As measured, AgAlO2 (R-3m) has a = 2.89, c = 18.27 Å (3-layer polytype, powder). r2SCAN meta-GGA predicts that 3R-silver aluminum oxide has a mass per unit volume of 6.298 g/cm³, a mean nearest-neighbour distance of 1.965 Å, a cell parameter a of 2.879 Å, a cell parameter along the c axis of 18.38 Å and an average of the 6 shortest interatomic distances from the Al site of 1.917 Å. r2SCAN+D3(BJ) predicts that Ti2ZrSeTe5 [P3m1] has a formation enthalpy of -0.97 eV/atom. HSE06 hybrid DFT predicts that Zn3Mg2Se2O3 [P1, no. 1] (with the lattice vectors of Mg2Zn3S2O3) has a mean nearest-neighbour distance of 2.043 Å and an average of the 4 shortest interatomic distances from the Se site of 2.429 Å. DFT (PBEsol) gives Sr2NiTeO6 [I4/m] (remark: not the ground state) a net magnetic moment μ of 0.20 Bohr magnetons per atom. PET-OMat-S (machine-learned potential) predicts that SnCa2N2 [C2/m, no. 12] (remark: without LO-TO splitting) has a highest Γ-point phonon frequency of 478 cm⁻¹. As measured, WSe2 (2H, P63/mmc) has a band gap of 1.2 eV (bulk, indirect). TASK gives tungsten(IV) selenide [R-3m, no. 166] a computed band-gap energy of 0.00 eV. HSE06 hybrid DFT gives ruthenium metal (uniaxial [11-20] strain of +0.75%) an electronic DOS in a window of about ±0.2 eV centered on the Fermi energy of 0.599 states/eV per atom and a mean carrier speed at the Fermi energy of 9.053 10⁵ m/s. DFT (PBEsol) gives Mg3CdSe2Te2 [R3m, no. 160] (under 2 GPa) a computed minimum direct band gap of 1.252 eV. RPA@r2SCAN gives PdV2 [Cmcm, no. 63] a formation enthalpy of -0.16 eV/atom. HSE06 hybrid DFT gives Ti3Te4 [P63/m, no. 176] a formation enthalpy of -0.85 eV/atom. r2SCAN meta-GGA predicts that GaPt6Ge [I-42m, no. 121] (under biaxial strain of -0.8% in the (001) plane) has a strain perpendicular to the (001) plane of 1.053 %. rSCAN gives Bi2PbMg [P4/mmm, no. 123] (remark: doubtful: it includes the strain energy of another functional's geometry) a formation enthalpy of 0.00 eV/atom. r2SCAN meta-GGA predicts that BiNa6K6P3 [Cm, no. 8] has a V/N of 30.6 Å³/atom. DFT (PBEsol) gives Ag6Rh [I4/mmm, no. 139] (remark: without LO-TO splitting) a highest Γ-point phonon frequency of 201 cm⁻¹. r2SCAN meta-GGA predicts that YSi3 [Cmcm] (at 2 GPa) has a K0 of 99 GPa. DFT (PBEsol) gives VNb3As4Te4 [C2, no. 5] (under 6 GPa) a net magnetic moment μ of 0.00 Bohr magnetons per atom.